Simulation summary

Task: estimate the LDA result for TlInS2-II (sheared by +4.5% between the [0001] and [11-20] axes) (remark: without LO-TO splitting).
Answer: highest optical phonon frequency at Γ 278 cm-1

Task: estimate the HSE06 result for β-GaSe (space group P63/mmc) (+1.2% biaxial strain in the (0001) plane).
Answer: theoretical band gap Eg 1.41 eV
Measurements on unstrained GaSe (P63/mmc) find a band gap of 2.01 eV (295 K, photoluminescence peak).

Task: estimate the PBE result for Sr3TiRuO7 (space group No. 107).
Answer: ΔEf -2.55 eV atom⁻¹

Task: estimate the PET-MAD-S 1.6 (machine-learned potential) result for 14H-SiC (+0.8% uniaxial strain parallel to [11-20]).
Answer: strain-induced change in total energy 0.842 meV atom⁻¹ and uniaxial stress (tension positive) 3.300 GPa

Task: estimate the PBE+U result for KLiMn3O7 (space group No. 69).
Answer: ΔEf -1.96 eV atom⁻¹

Q: What does MACE-MPA-0+D3(BJ) (machine-learned potential) give for SrTi2B2O7 (space group No. 155)?
A: The bulk elastic modulus is 75 GPa.

Task: estimate the PBEsol result for Mg3Hg3Zn2Se8 (space group No. 35).
Answer: bulk elastic modulus 53 GPa

Task: estimate the mBJ result for calcite-type NiCO3 (sheared by +3% between the [11-20] and [1-100] axes).
Answer: total magnetic moment per atom 0.00 Bohr magnetons per atom

Q: What does HSE06 give for Na6PBi (space group R-3m) (+1.2% biaxial strain in the (0001) plane)?
A: The theoretical band gap Eg is 0.46 eV.

Q: What does PBE give for Zr3Si3N8 (space group No. 146) (+1% uniaxial strain parallel to [0001])?
A: The theoretical band gap Eg is 2.44 eV.

Q: What does PET-OMAD-S (machine-learned potential) give for Cs2Pb2Cl3Br3 (space group P-4m2) (remark: without LO-TO splitting)?
A: The highest optical phonon frequency at Γ is 214 cm-1.

Q: What does r²SCAN+D3(BJ) give for In4Se3S (space group R3m) (-2.4% biaxial strain in the (0001) plane, other dimensions held)?
A: The direction-averaged hole mass mh (harmonic mean) is 0.238 m_e.

Task: estimate the HSE06@PBE result for Zn3WN4 (space group Pmc21).
Answer: theoretical band gap Eg 1.93 eV
When Zn3WN4 (Pmn21) is measured, the band gap is 4.0 eV (powder, diffuse reflectance).

Task: estimate the PBE result for Ag2CO3 (space group No. 12) (at 2.5 GPa).
Answer: CBM effective mass 0.53 m_e

Task: estimate the revPBE result for BaSrHf2O6 (space group No. 123) (remark: doubtful: it includes the strain energy of another functional's geometry).
Answer: ΔEf -3.27 eV atom⁻¹

Q: What does MACE-MPA-0 (machine-learned potential) give for HgCd3S2Se2 (space group P3m1)?
A: The cell volume per atom is 28.4 A^3/atom.

Task: estimate the PBEsol result for TaWTi2N4 (space group No. 156) (+0.8% uniaxial strain parallel to [0001]).
Answer: cell length a 2.872 Å, c 22.32 Å, volumetric mass density 10.76 g/cm³, ⟨dNN⟩ 2.157 Å, minimum first-shell distance around Ta 2.201 Å and maximum first-shell Ta–neighbour separation r_max 2.226 Å

Task: estimate the r²SCAN result for NaCl-type ZnTe.
Answer: near-Fermi-level density of states (DOS, window half-width ≈ 0.2 eV) 0.420 states/eV per atom and average band velocity magnitude at EF 6.417 10⁵ m/s

Q: What does PBEsol give for TaNbC (space group No. 156)?
A: The cell length a is 3.102 Å, the c is 4.934 Å, the volumetric mass density is 11.55 g/cm³, the ⟨dNN⟩ is 2.179 Å, the minimum first-shell distance around C is 2.177 Å and the maximum first-shell C–neighbour separation r_max is 2.181 Å.

Q: What does r²SCAN give for BaV2B2O7 (space group No. 63)?
A: The highest spin magnetic moment among all atomic sites is 1.770 μB.

Q: What does PBE give for WSiC2 (space group P3m1)?
A: The near-Fermi-level density of states (DOS, window half-width ≈ 0.4 eV) is 0.333 states/eV per atom.

Task: estimate the r²SCAN+rVV10 result for TiVS4 (space group No. 164).
Answer: total magnetic moment per atom 0.16 Bohr magnetons per atom

Task: estimate the PBE0 result for BaSb2O6 (space group No. 162) (biaxially strained by +1.2% in the (0001) plane).
Answer: theoretical minimum direct energy gap 5.060 eV

Q: What does r²SCAN give for WS3 (space group No. 221) ((001)-plane biaxial strain: +4.5%, cell clamped out of plane)?
A: The ⟨dNN⟩ is 2.386 Å, the minimum first-shell distance around S is 2.333 Å and the maximum first-shell S–neighbour separation r_max is 2.438 Å.

Task: estimate the HSE06@PBE result for Pb3F5I (space group No. 36) (sheared by +1.2% between the [010] and [100] axes).
Answer: theoretical minimum direct energy gap 4.377 eV

Q: What does SevenNet-0 (machine-learned potential) give for CaCuP (space group No. 194) (biaxially strained by +1% in the (0001) plane)?
A: The strain-induced change in total energy is 2.062 meV atom⁻¹ and the mean in-plane stress (negative in compression) is 1.747 GPa.

Q: What does PBE give for TiNbRu4Al2 (space group No. 166) (biaxially strained by +1% in the (0001) plane)?
A: The cell volume per atom is 14.6 A^3/atom.

Q: What does PBEsol give for Sc2AlN3 (space group No. 164) (remark: without LO-TO splitting)?
A: The highest optical phonon frequency at Γ is 698 cm-1.

Q: What does SevenNet-0 (machine-learned potential) give for Mg5ZnO6 (space group No. 164)?
A: The cell volume per atom is 9.7 A^3/atom.

Q: What does PBEsol give for LiHg2Al2 (space group P4/nmm)?
A: The cell volume per atom is 21.1 A^3/atom.

Task: estimate the PBE result for Sr2ZrTiO6 (space group No. 123) (remark: doubtful).
Answer: direction-averaged hole mass mh (harmonic mean) 1.308 m_e

Q: What does SevenNet-0+D3(BJ) (machine-learned potential) give for MgSiNSb (space group No. 156) (-1% uniaxial strain parallel to [0001]) (remark: doubtful: it relaxed to a cell whose proportions differ from the given one's by over 8%)?
A: The strain-induced change in total energy is 0.548 meV atom⁻¹ and the uniaxial stress (tension positive) is -0.952 GPa.